We ran HSEsol on YScAl2N4 [P2/m] (-1.5% biaxial strain in the (001) plane) and found that its calculated minimum direct band gap is 1.553 eV.
We ran GW (G₀W₀@LDA) on cuprite (cuprous oxide) (+2.4% biaxial strain in the (110) plane, other dimensions held) and found that its calculated minimum direct band gap is 1.281 eV. Experiment gives unstrained Cu2O (Pn-3m) a band gap of 2.0 eV (0 K).
We ran DFT (LDA) on anatase-type zirconia (+3% uniaxial strain along [001], other dimensions held) and found that its calculated minimum direct band gap is 4.115 eV. As measured, unstrained ZrO2 (monoclinic, P21/c) has a smallest direct gap of 5.3 eV (electron energy loss spectroscopy).
When Ta2O5 [Pmm2] (+1% biaxial strain in the (001) plane) is calculated with RPBE, the calculated minimum direct band gap is 2.564 eV. Experimentally, unstrained Ta2O5 (Amm2) has a band gap of 4.0 eV (powder, diffuse reflectance).
When PbZrO3 (lead zirconate) [Amm2] is calculated with HSE06@PBE, the calculated minimum direct band gap is 3.943 eV.
We ran WC on Sr2ScNbO6 [Amm2] (-3% biaxial strain in the (010) plane) and found that its calculated minimum direct band gap is 0.921 eV.
When Si6GeC5 [P31m] (+2% biaxial strain in the (0001) plane) is calculated with DFT (LDA), the calculated minimum direct band gap is 1.822 eV.
When ordered Sn0.25Ge0.75Br2 [P-6m2] is calculated with DFT-HSE06, the calculated minimum direct band gap is 2.912 eV.
We ran DFT-PBE on hexagonal lanthanum oxide (+1% uniaxial strain along [11-20]) and found that its calculated minimum direct band gap is 3.964 eV. In the lab, La2O3 (C-form, Ia-3) shows an optical gap of 5.6 eV (film, onset of strong absorption, UV absorption edge).
When CaGa4O7 [C2/c] (-2% biaxial strain in the (001) plane) is calculated with HSE06@PBE, the calculated minimum direct band gap is 4.312 eV.
When NaC (sodium carbide) [I41/acd] is calculated with PBE0@PBE, the calculated minimum direct band gap is 5.498 eV.
When ordered Mg0.25Zn0.75S [R3m] is calculated with DFT (LDA), the calculated minimum direct band gap is 2.115 eV. In the lab, Mg0.25Zn0.75S (alloy, P63mc) shows a band gap of 3.95 eV (film, 300 K, optical transmission).
When ordered AlAs0.75Sb0.25 [Pmm2] (-2.4% biaxial strain in the (100) plane) is calculated with PBEsol0, the calculated minimum direct band gap is 2.174 eV.
When SrHfO3 (strontium hafnate) [R3m] is calculated with GW (G₀W₀@LDA), the calculated minimum direct band gap is 6.206 eV. Experimentally, SrHfO3 (Pnma) has a band gap of 6.1 eV (film, spectroscopic ellipsometry).
We ran DFT-HSE06 on Ge5SiN8 [Pm] and found that its calculated minimum direct band gap is 4.044 eV.
We ran GW (G₀W₀@PBE) on NaNbO3 (sodium niobate) [R3m] and found that its calculated minimum direct band gap is 4.930 eV. As measured, NaNbO3 (Pbcm) has a smallest direct gap of 4.45 eV (295 K, spectroscopic ellipsometry).
When SnCSi2O8 [C2] is calculated with HSE06@PBE, the calculated minimum direct band gap is 4.780 eV.
We ran AM05 on Cu2InAlO4 [P-3m1] (on the lattice of Cu2GaAlO4) and found that its calculated minimum direct band gap is 1.641 eV.
When SiC (silicon carbide) [P-6m2] (+2% uniaxial strain along [1-100]) is calculated with rev-vdW-DF2, the calculated minimum direct band gap is 1.746 eV. Measurements on unstrained SiC (cubic, F-43m) find a smallest direct gap of 6.0 eV (300 K).
We ran HSE06@PBE on Al4SbAs2P [P-42m] and found that its calculated minimum direct band gap is 1.245 eV.
When rutile germanium dioxide (-1.6% uniaxial strain along [100]) is calculated with GW (G₀W₀@PBE), the calculated minimum direct band gap is 3.126 eV. In the lab, unstrained GeO2 (rutile, P42/mnm) shows a band gap of 4.68 eV (10 K, optical absorption).
We ran GW (G₀W₀@PBE) on ordered Mg0.75Zn0.25O [Cmmm] (+2.4% biaxial strain in the (001) plane) and found that its calculated minimum direct band gap is 5.274 eV.
When CdZnSe2 [P3m1] is calculated with B3LYP, the calculated minimum direct band gap is 1.934 eV. In the lab, CdZnSe2 (alloy, F-43m) shows a band gap of 2.1 eV (experimental value quoted from Adachi's 2009 compilation).
We ran PBE0@PBE on ordered Sn0.5Si0.5O2 [Cmmm] (-0.5% biaxial strain in the (001) plane) and found that its calculated minimum direct band gap is 4.850 eV.